Calculations on YOs2Be2 (I4/mmm) (no spin) with DFT-r2SCAN yield a density of 10.55 g cm⁻³, a cohesive energy (E_coh) of 5.70 eV/atom and a N(EF) of 0.742 per eV per atom. With DFT-HSE06, we obtain for NaSr₂NI₂ (P-3m1, No. 164) a theoretical band gap Eg of 2.66 eV. Experiment gives Sr2CoGe2O7 (P-421m) a saturation moment per atom of 0.275 μB (in a saturating field, along c, 1.4 K, pulsed-field magnetization). Calculations on melilite Sr₂CoGe₂O₇ with DFT-r2SCAN yield a net spin moment of 0.00 μ_B/atom. Calculations on K₂MgH₄ (I4/mmm, No. 139) with DFT-r2SCAN yield a density of 1.63 g cm⁻³, an energy above the convex hull of competing phases of -12 meV atom⁻¹ and a cohesive energy (E_coh) of 2.17 eV/atom.